Simulation summary

trigonal Cr2S3Se (P3m1, no. 156), at 8 GPa
functional: PET-MAD-S 1.6+D3(BJ) (machine-learned potential)
volume per atom: 14.8 Å^3/atom

orthorhombic TiNbSiGe (Pmm2, no. 25)
functional: HSE03
remark: doubtful
calculated band-gap energy: 0.00 eV

Nb2NiAl8 (P4/mmm)
functional: HSE
volume per atom: 15.4 Å^3/atom

tetragonal Rb2HgF5 (P4/mmm, no. 123)
functional: DFT-LDA
formation energy per atom: -2.29 eV/atom

monoclinic Sr2Pb4Te5S (C2/m, no. 12)
functional: GGA-PBEsol
volume per atom: 33.0 Å^3/atom

monoclinic silver(I) carbonate, at 8 GPa
functional: GGA-PBEsol
volume per atom: 11.0 Å^3/atom
measured: Ag2CO3 (P21/m) at ambient pressure: volume 12.57 Å³/atom (diffraction)

trigonal Ga4N3As (P3m1, no. 156)
functional: N12
volume per atom: 13.6 Å^3/atom

Mg4ZnO5 (Immm)
functional: TM
volume per atom: 9.4 Å^3/atom

orthorhombic CsRb4ICl4 (Imm2, no. 44)
functional: GGA-PBEsol
formation energy per atom: -1.91 eV/atom

trigonal GeSiCSn (P3m1, no. 156)
functional: HSE
lowest ω_opt(Γ) (< 0 if imaginary): 83.54 cm⁻¹

orthorhombic V5Ru (Cmmm, no. 65)
functional: HSE
D(E) averaged from about 0.2 eV below to about 0.2 eV above E_F: 0.689 states/eV per atom

AlInO2 (I4mm)
functional: RPA@r2SCAN
ΔH_mix relative to InO (I4/mmm) and AlO (I4/mmm): -30.24 meV per atom

tetragonal ZrRhAg2 (I4/mmm, no. 139)
functional: GGA-PBEsol
electrical resistivity at 300 K: 11.4 uOhm cm

CdZnHg2STe3 (Amm2), -0.8% biaxial strain in the (001) plane
functional: HSE
calculated smallest direct gap: 0.656 eV
strain energy: 0.677 meV per atom
mean in-plane normal stress in the tension-positive convention: -0.406 GPa

hexagonal Hf4AlC2Te (P-6m2, no. 187)
functional: HSE
D(E) averaged from about 0.2 eV below to about 0.2 eV above E_F: 0.152 states/eV per atom

tetragonal Al6MoWCo4 (I4/mmm, no. 139)
functional: r²SCAN
cell length a: 3.974 Å
cell parameter along the c axis: 19.18 Å
ρ_calc: 7.426 g/cm³
mean NN distance: 2.486 Å

monoclinic Na4H4TeSSe2 (Cm, no. 8)
functional: r²SCAN
volume per atom: 20.2 Å^3/atom

monoclinic NaAlS2 (C2/c, no. 15)
functional: r²SCAN
formation energy per atom: -1.41 eV/atom

triclinic ZnInAlSe3Te (P1, no. 1)
functional: GW (G₀W₀@r2SCAN)
calculated band-gap energy: 2.46 eV

monoclinic Zr5TaAl3C3 (Cm, no. 8)
functional: r2SCAN+SOC
volume per atom: 16.7 Å^3/atom

Nb2Ru6B (Fm-3m)
functional: WC
D(E) averaged from about 0.2 eV below to about 0.2 eV above E_F: 0.695 states/eV per atom

tetragonal MnCr7 (I4/mmm, no. 139)
functional: GGA-PBEsol
remark: doubtful
magnetic moment: 0.00 μB per atom

Ti2NSb (P63/mmc)
functional: OFR2
calculated band-gap energy: 0.00 eV

fcc elemental silver, +0.75% biaxial strain in the (110) plane
functional: r²SCAN
total EPC strength λ: 0.146
electron MFP at 300 K: 47.78 nm
measured: unstrained Ag (Fm-3m): electron–phonon coupling constant 0.1 (empirical, from tunnelling, Tc and specific heat)

Zn3GaAlS6 (R3m)
functional: r2SCAN+D3(BJ)-ATM
formation energy per atom: -0.98 eV/atom

hexagonal Y2CN2O2 (P63/mmc, no. 194), +2.25% uniaxial strain along [0001], other dimensions held
functional: rMGGAC
calculated smallest direct gap: 4.745 eV

orthorhombic BaScCuTe3 (Cmcm, no. 63)
functional: r²SCAN
remark: without LO-TO splitting
maximum zone-center phonon frequency (no LO-TO splitting): 212 cm⁻¹

LaHfRh2 (P4/mmm)
functional: vdW-DF-cx
D(E) averaged from about 0.2 eV below to about 0.2 eV above E_F: 0.806 states/eV per atom
Fermi velocity averaged over the Fermi surface: 3.302 10⁵ m/s

tetragonal YTi2N3 (I4/mmm, no. 139)
functional: r²SCAN
formation energy per atom: -1.74 eV/atom

magnetite (ferroferric oxide)
functional: SevenNet-0 (machine-learned potential)
lowest ω_opt(Γ) (< 0 if imaginary): -427.1 cm⁻¹

rhombohedral KBiSe2 (R3m, no. 160), at 6 GPa
functional: HSE
calculated smallest direct gap: 2.064 eV
measured: KBiSe2 (alloy, Fm-3m) at ambient pressure: band gap 0.84 eV (diffuse reflectance)

orthorhombic HfTi3N2 (Imma, no. 74)
functional: r²SCAN
formation energy per atom: -1.41 eV/atom